crystal & space group & observed & method & result \\
\hline
AuSc6C4 & #63 & - & r2SCAN meta-GGA & Sc 3d orbital occupancy per atom 1.7; Au 5d orbital occupancy per atom 9.6; occupied Au 5d band centre relative to EF -5.50 eV; C 2p orbital occupancy per atom 3.5; occupied C 2p band centre relative to EF -1.74 eV \\
Zn2PdMgLa & #44 & - & r2SCAN meta-GGA & ρλ along the worst axis 13.3 ×10⁻¹⁶ Ω m² \\
NaTi2(AsO4)3 & R-3c & - & r2SCAN meta-GGA & calculated Eg^dir 3.00 eV \\
ScCoPdAl & F-43m & - & r2SCAN meta-GGA & Al 3p orbital occupancy per atom 2.6; occupied Al 3p band centre relative to EF -2.98 eV \\
KH3Cl4 & R-3c & - & r2SCAN meta-GGA & E above hull 0.0 meV atom⁻¹; cohesive energy 2.65 eV/atom; calculated density 1.79 g cm⁻³ \\
OsCs2O4 & #63 & - & r2SCAN+rVV10 & modulus of the Os atomic spin moment with SO coupling 0.65 μB; modulus of the O atomic spin moment with SO coupling 0.17 μB \\
Ti2PS & #160 & - & r2SCAN meta-GGA & reflectivity (450 nm) 34 %; reflectivity (550 nm) 47 %; reflectivity (633 nm) 57 %; reflectivity (650 nm) 58 % \\
PuCaBr6 & #148 & - & r2SCAN+U & calculated Eg^dir 1.16 eV; calculated electronic band gap Eg with SOC included 1.14 eV \\
Sn2Au3Pd4 & #12 & - & r2SCAN meta-GGA & lightness in the CIE L*a*b* color space 77; a* coordinate in CIELAB color space 4; b* value 5; C* 6 \\
Mg2YGeN & #123 & - & HSE06 hybrid DFT & calculated energy gap 0.00 eV \\
YSi3 & #139 & - & r2SCAN meta-GGA & Y 4d orbital occupancy per atom 2.3; occupied Y 4d band centre relative to EF -3.45 eV; Si 3p orbital occupancy per atom 2.7; occupied Si 3p band centre relative to EF -4.34 eV \\
Al12Au7Y2 & #147 & - & r2SCAN meta-GGA & calculated electronic band gap Eg with SOC included 0.00 eV \\
Heusler MnPd2Sb & - & - & r2SCAN meta-GGA & ⟨q_Bader⟩(Pd) -0.56 e; ⟨q_Bader⟩(Mn) 0.92 e; ⟨q_Bader⟩(Sb) 0.21 e \\
Zn6PtPdBa2 & #225 & - & r2SCAN meta-GGA & Zn 3d orbital occupancy per atom 10; occupied Zn 3d band centre relative to EF -7.39 eV \\
BaMoP2O8 & #12 & ordered moment 1.42 μB (monoclinic yavapaiite-type, for Mo, 1.5 K, neutron powder diffraction) & r2SCAN+U & largest sphere-integrated spin magnetic moment 1.10 μB \\
ordered LiTlSe0.5S1.5 & #5 & - & r2SCAN meta-GGA & V/N 24.6 Å^3/atom \\
Sn3Y5P & #193 & - & r2SCAN meta-GGA & Y–P nearest-neighbor distance 2.75 Å; Y–Sn nearest-neighbor distance 3.16 Å \\
BaRhSn & P21/c & - & r2SCAN meta-GGA & Drude plasma energy ħΩ_p 1.95 eV; √⟨v_F²⟩ 2.87 ×10⁵ m/s; resistivity–mean free path product (ρλ) 39.5 ×10⁻¹⁶ Ω m²; lowest plasma frequency ωp 1.53 eV; maximum plasma energy ħω_p 2.23 eV; ρλ along the most favorable axis 31.0 ×10⁻¹⁶ Ω m² \\
Ba5SiSb2 & Pnma & - & r2SCAN+rVV10 & formation energy per atom -1.02 eV/atom \\
Co3HfSc2 & #123 & - & r2SCAN meta-GGA & unscreened Drude ħω_p 4.56 eV; lowest plasmon energy 14.40 eV; total solar absorptance of an opaque surface 51 %; T_lum (film thickness 10 nm) 26 %; hyperbolic window width 0.00 eV; average interband ε₂ between 800 and 2500 nm 13 \\
AgInF6 & R-3 & - & r2SCAN meta-GGA & electron effective mass in the ab plane 11 m_0 \\
RbNa2SbF6 & R3 & - & r2SCAN meta-GGA & formation energy per atom -2.79 eV/atom \\
C8H12Br2O & #2 & - & r2SCAN+rVV10 & electron effective mass at 5° from the normal to the ac plane 1.6 m_0; conduction-band effective mass at 6° from [101] 3.3 m_0; conduction-band effective mass at 10° from [10−1] 8.0 m_0 \\
CsAg2SbCl6 & R3 & - & r2SCAN+rVV10 shifted to the HSE06 gap & threshold energy for direct absorption of 1 per micrometer 4.03 eV; calculated energy difference ΔE (absorption onset minus band gap) 0.12 eV; threshold energy for direct absorption of 10 per micrometer 4.25 eV; direct contribution to the absorption coefficient at 589 nm 0.00 per μm; maximum theoretical PV efficiency for a 0.5-micrometer-thick absorber (direct absorption only) 0.0 % \\